According to HSE03, P4N3Cl11 (R3) has a calculated largest gap near EF of 3.870 eV and a calculated energy separation between the highest filled and lowest empty states of 3.870 eV. According to hybrid DFT (HSE06), tin incorporated on the selenium sublattice in chalcopyrite AgGaSe₂ (1 of 16 replaced) has a calculated largest gap near EF of 0.633 eV and a calculated energy separation between the highest filled and lowest empty states of 0.633 eV. As measured, undoped AgGaSe2 (I-42d) has a band gap of 1.8 eV (powder, optical band gap).